{"formula": "In8CuAuNi2", "sg": "P422, no. 89", "case": "[001], [110] shear strain component = +1.5%", "xc": "HSEsol", "calculated VBM–CBM gap [eV]": 0.00}
{"formula": "SnFe2Cu6S8", "sg": "P-4m2, no. 115", "case": "(001)-plane biaxial strain: +1.5%", "xc": "HSE06", "remark": "not the ground state", "calculated VBM–CBM gap [eV]": 0.00}
{"formula": "Rb2SnBr2I2", "sg": "I4/mmm", "case": "on the lattice of Rb2GeBr2I2", "xc": "HSE06", "calculated VBM–CBM gap [eV]": 1.07}
{"formula": "lithium oxide", "sg": "P42/mnm, no. 136", "xc": "GW (G0W0@r²SCAN)", "calculated VBM–CBM gap [eV]": 5.92, "measured": "Li2O (Fm-3m): band gap = 8.0 eV (single crystal)"}
{"formula": "TaCrCa2O6", "sg": "C2/m, no. 12", "xc": "PBEsol+DMFT", "calculated VBM–CBM gap [eV]": 2.46}
{"formula": "NbLuSr2O6", "sg": "C2/m, no. 12", "case": "using the Sr2LaNbO6 cell parameters", "xc": "HSE06", "calculated VBM–CBM gap [eV]": 4.64}
{"formula": "CdGaInO4", "sg": "R3m, no. 160", "xc": "r²SCANh", "calculated VBM–CBM gap [eV]": 1.98}
{"formula": "Zn3Hg2MgTe6", "sg": "Pmm2, no. 25", "case": "under an applied pressure of 4 GPa", "xc": "PBEsol+D3", "calculated VBM–CBM gap [eV]": 0.97}
{"formula": "ReCoY2CSi2", "sg": "Cm, no. 8", "case": "using the Y2CoMnCSi2 cell parameters", "xc": "PBEsol", "calculated VBM–CBM gap [eV]": 0.00}
{"formula": "Cu6In2SnSb", "sg": "Pmm2", "case": "on the lattice of Ni6In2SnSb", "xc": "MGGAC", "calculated VBM–CBM gap [eV]": 0.00}
{"formula": "C6H7ClO3", "sg": "P1, no. 1", "xc": "TPSSh", "calculated VBM–CBM gap [eV]": 6.31}
{"formula": "sulfur", "sg": "Cmcm, no. 63", "case": "under an applied pressure of 1.5 GPa", "xc": "TASK", "calculated VBM–CBM gap [eV]": 1.78, "measured": "S (orthorhombic, Fddd) at ambient pressure: band gap = 2.6 eV"}
{"formula": "Pd8Rh", "sg": "I4/mmm, no. 139", "case": "+2.25% biaxial strain in (001), no Poisson relaxation", "xc": "PBEsol", "calculated VBM–CBM gap [eV]": 0.00}
{"formula": "Fe2Co5Ni5", "sg": "C2/m", "case": "+1% biaxial strain in the (010) plane", "xc": "r²SCAN", "calculated VBM–CBM gap [eV]": 0.00}
{"formula": "Na3Sr3Sb2Bi", "sg": "P-62m", "xc": "HSE06", "calculated VBM–CBM gap [eV]": 1.21}
{"formula": "CaIn2PbCl6", "sg": "R3", "xc": "MS2", "calculated VBM–CBM gap [eV]": 3.69}
{"formula": "C10H5F5Fe", "sg": "P21/m, no. 11", "case": "under an applied pressure of 1 GPa", "xc": "HSE06+D3", "calculated VBM–CBM gap [eV]": 4.80}
{"formula": "BaAlGe", "sg": "P-6m2", "xc": "LDA+SOC", "calculated VBM–CBM gap [eV]": 0.00, "measured": "band gap = 0 eV (a metal, no gap)"}
{"formula": "In2AlSe4", "sg": "I-4", "case": "-0.75% biaxial strain in the (001) plane", "xc": "r²SCAN", "calculated VBM–CBM gap [eV]": 0.00}
{"formula": "Al2Ni3Cr", "sg": "Cmmm, no. 65", "case": "↑↑↓", "xc": "LDA", "calculated VBM–CBM gap [eV]": 0.00}
{"formula": "Mn2CoAl", "sg": "F-43m", "case": "+0.75% biaxial strain in the (110) plane", "xc": "N12", "remark": "doubtful", "calculated VBM–CBM gap [eV]": 0.00}
{"formula": "ZrCo6Ge4Si2", "sg": "P-6m2", "xc": "LDA", "calculated VBM–CBM gap [eV]": 0.00}
{"formula": "PdOsSc2", "sg": "P4/mmm, no. 123", "case": "using the Sc2OsNi cell parameters", "xc": "r²SCAN", "calculated VBM–CBM gap [eV]": 0.00}
{"formula": "α-niobium dioxide", "case": "under an applied pressure of 6 GPa", "xc": "CAM-B3LYP", "calculated VBM–CBM gap [eV]": 4.44, "measured": "NbO2 (I41/a) at ambient pressure: band gap = 0.88 eV"}
{"formula": "GeIBr2", "sg": "C2/m, no. 12", "case": "under an applied pressure of 1 GPa", "xc": "DD-r²SCANH", "calculated VBM–CBM gap [eV]": 3.99}
{"formula": "1T-VSe2", "sg": "P-3m1", "case": "at 0.5 GPa", "xc": "r²SCAN+D3(BJ)", "calculated VBM–CBM gap [eV]": 0.00}
{"formula": "CB4Cl6O", "sg": "R3m, no. 160", "xc": "HSE06+D3", "calculated VBM–CBM gap [eV]": 5.41}
{"formula": "CoPd2Re", "sg": "I4/mmm, no. 139", "xc": "HSE12", "calculated VBM–CBM gap [eV]": 0.00}
{"formula": "Pd5Co", "sg": "P-6m2, no. 187", "case": "(0001)-plane biaxial strain: -0.8%", "xc": "vdW-DF", "calculated VBM–CBM gap [eV]": 0.00}
{"formula": "ZrCuGe", "sg": "I4/mmm", "xc": "r²SCAN", "calculated VBM–CBM gap [eV]": 0.00}
{"formula": "Nb3AlN2", "sg": "P63/mmc", "xc": "HSE06", "calculated VBM–CBM gap [eV]": 0.00}
{"formula": "InGa2ZnBa", "sg": "I-4m2, no. 119", "xc": "HSE06", "calculated VBM–CBM gap [eV]": 0.00}